{"formula": "CuSbBr4", "sg": "P2/m, no. 10", "xc": "MACE-MPA-0+D3(BJ) (machine-learned potential)", "average volume per atom [A^3/atom]": 28}
{"formula": "bismuth ruthenium oxide (BiRuO3)", "sg": "R3m, no. 160", "xc": "GGA-PBEsol", "average volume per atom [A^3/atom]": 13}
{"formula": "Al2AsSb", "sg": "R3m, no. 160", "xc": "r²SCAN", "average volume per atom [A^3/atom]": 26}
{"formula": "copper(II) sulphide", "sg": "F-43m, no. 216", "xc": "PET-MAD-S 1.6 (machine-learned potential)", "average volume per atom [A^3/atom]": 17, "measured": "CuS (P63/mmc): volume = 16.96 Å³/atom (295 K, diffraction)"}
{"formula": "WNbS4", "sg": "P-6m2", "case": "at 1.5 GPa", "xc": "rev-vdW-DF2", "average volume per atom [A^3/atom]": 18}
{"formula": "zinc telluride", "sg": "P6_3mc, no. 186", "xc": "PET-MAD-S 1.6 (machine-learned potential)", "average volume per atom [A^3/atom]": 29, "measured": "ZnTe (F-43m): volume = 28.22 Å³/atom (diffraction)"}
{"formula": "NbPtSe2Te2", "sg": "P2/m, no. 10", "xc": "SevenNet-l3i5 (machine-learned potential)", "average volume per atom [A^3/atom]": 27}
{"formula": "fcc aluminium", "xc": "PW91", "average volume per atom [A^3/atom]": 17, "measured": "volume = 16.60 Å³/atom (diffraction)"}
{"formula": "γ-copper monoiodide", "case": "biaxially strained by -2.25% in the (111) plane", "xc": "r²SCAN", "average volume per atom [A^3/atom]": 27, "measured": "unstrained CuI (F-43m): volume = 29.08 Å³/atom (diffraction)"}
{"formula": "Mo2Ga5", "sg": "P4/mbm", "xc": "GGA-PBEsol", "average volume per atom [A^3/atom]": 16}
{"formula": "In3P2As", "sg": "Imm2", "xc": "r²SCAN", "average volume per atom [A^3/atom]": 27}
{"formula": "niobium selenide (Nb2Se5)", "sg": "I4/mmm, no. 139", "xc": "vdW-DF-cx", "average volume per atom [A^3/atom]": 39}
{"formula": "SnSi3C4", "sg": "Pmm2, no. 25", "xc": "GGA-PBEsol", "average volume per atom [A^3/atom]": 12}
{"formula": "hafnium titanium boride (Hf3TiB4)", "sg": "Cmmm, no. 65", "case": "at 9 gigapascals", "xc": "GGA-PBEsol", "average volume per atom [A^3/atom]": 13}
{"formula": "Si5C3", "sg": "P-43m", "xc": "PET-MAD-S 1.6 (machine-learned potential)", "average volume per atom [A^3/atom]": 12}
{"formula": "indium gallium arsenide (In3Ga2As5)", "sg": "I-4m2, no. 119", "case": "biaxially strained by -0.5% in the (100) plane", "xc": "CHGNet 0.3.0 (machine-learned potential)", "average volume per atom [A^3/atom]": 27}